Computed values

In3Sn4 in I4/mmm, Ga substituting for In (next to 8 In and 4 Sn), 1 in 15 | MS0 (remark: doubtful: it includes the strain energy of another functional's geometry) | substitution energy E_sub 0.14 eV
Cd4HgSeTe4 in Imm2 | optB88-vdW (remark: doubtful: it includes the strain energy of another functional's geometry) | formation energy per atom -0.37 eV/atom
SnSe₃(100) surface in #11, 16.8 Å film | HSE | EA 4.60 eV
V₂MoGe₆(001) surface in #21, 13.2 Å film | PBEsol+DMFT | max. long-lived d moment (PM state) 1.440 Bohr magnetons | maximum instantaneous local moment of a d shell 2.352 Bohr magnetons | quasiparticle mass renormalisation 1.844
Sr5Bi2O2 in P4/mmm, Ca substituting for Sr (14-fold site), 1 in 20 | HSE | calculated largest energy gap near the Fermi level 1.223 eV | calculated HOMO-LUMO energy gap ΔE_HL 1.223 eV
perovskite zinc metagermanate(100) surface in #62, 10.1 Å film | vdW-DF-C09 | EA 4.84 eV
BiIr2O6 in P-31m, neutral Bi-on-Ir antisite defect, relative to the pure elements, supercell of 27 atoms | GGA-PBEsol (remark: not the ground state; doubtful) | E_f -0.86 eV
Mg₃AuAg₂, thin film exposing the (101) face, about 9 Å thick ({310} on the underlying cubic axes), with Li for the outermost Ag | GGA-PBEsol | vacuum work function 3.11 eV
ordered In₀.₅Al₀.₅P in #25, neutral O at an interstitial site (Oᵢ), 24-atom cell | RS-DDH | calculated largest energy gap near the Fermi level 2.049 eV | calculated HOMO-LUMO energy gap ΔE_HL 2.049 eV [experiment: In0.5Al0.5P (zincblende random alloy, F-43m): smallest direct gap = 2.6 eV (film, low-temperature optical absorption)]
In3Al3B2N8 in Cmm2, neutral N vacancy (site 4 of 4), 32-atom cell | M06-2X (remark: doubtful: a hybrid seldom loses a moment, so this one has probably kept a false state from its start) | calculated largest energy gap near the Fermi level 2.062 eV | calculated HOMO-LUMO energy gap ΔE_HL 0.000 eV | total spin moment m_s of the cell 0.000 Bohr magnetons | maximum atom-resolved spin moment 0.000 Bohr magnetons
Ti3Ni2Au3 in P-62m, Hf substituting for Ti, 1 in 9 | PET-OMAD-S (machine-learned potential) | substitution energy E_sub -0.24 eV
ordered Hf₁.₅Zr₁.₅CN₂ in #156 | optB88-vdW | N(E) within ~0.4 eV of E_F 0.268 states/eV per atom
ordered ZnS₀.₂Se₀.₄Te₀.₄(100) surface in #119, 8.2 Å film | r²SCAN | specific surface energy 0.36 J m-2
BaZn₂InSn(100) surface in #129, 4.6 Å film | GGA-PBEsol | specific surface energy 0.78 J m-2
La₃Y₅S₈ in #166, neutral vacant S site (VS) (next to 2 La and 4 Y), 32-atom cell | r²SCAN | N(E) within ~0.4 eV of E_F 0.475 states/eV per atom
CsRb₂MgBr₅(100) surface in #71, 10.5 Å film | MACE-MPA-0 (machine-learned potential) | specific surface energy 0.15 J m-2
Zr₄C₂NO in #166, neutral vacant N site (VN), 32-atom cell, from the pure elements | OFR2 (remark: doubtful: it includes the strain energy of another functional's geometry) | E_f 3.34 eV
ThPd2Ge2 in I4/mmm, (100) surface, 8.5 Å film | MS-PBEl | N(E) within ~0.2 eV of E_F 0.732 states/eV per atom
GaAl2N3 in Cc, (010) surface, 14.1 Å film | HSE | ionization energy 6.47 eV
B₅As₃Sb₂(100) surface in #5, 15.7 Å film | HSE | calculated minimum vertical band gap 0.901 eV
Y₂CuO₄ in #64 | HSE | N(E) within ~0.4 eV of E_F 0.106 states/eV per atom
ordered BaMg₂Sn₁.₅Ge₀.₅ in #115, neutral vacant Sn site (VSn) (4-fold site), 30-atom cell, from the pure elements | MACE-MPA-0 (machine-learned potential) | E_f 0.66 eV
CaSc2Pd2 in P4/mbm, (100) surface, 3.9 Å film | optPBE-vdW | vacuum work function 3.50 eV
Tl₃SeF in #11 | DFT-LDA | calculated band-gap energy 0.34 eV
Cs₂MgCl₄(100) surface in #139, 12.6 Å film | GGA-PBEsol | EA 1.59 eV
Te₂O₃F₂ in #2 | DFT-LDA | calculated band-gap energy 3.39 eV
ordered Ge₀.₅Sn₀.₅Se₀.₇₅Te₀.₂₅ in #38 | HSE | harmonic mean of the directional hole effective masses 0.147 m0
Ca₂LaN₂(11-20) surface in #166, 3.7 Å film | r²SCAN | vacuum work function 1.82 eV
MoPt in #51 | BLYP | calculated band-gap energy 0.00 eV
KNbO3 in R-3 | HSEsol | calculated minimum vertical band gap 5.535 eV
Tl2Po in P3 | HSE | calculated largest energy gap near the Fermi level 0.244 eV | calculated HOMO-LUMO energy gap ΔE_HL 0.244 eV
SbAsSe in C2/m | rev-vdW-DF2 | calculated band-gap energy 0.00 eV